DFT results

hafnium oxide (Pca2_1, no. 29) by GGA-PBE → volume 11.1 Å³ per atom [lab value: HfO2 (P21/c): volume 11.53 Å³/atom (diffraction)]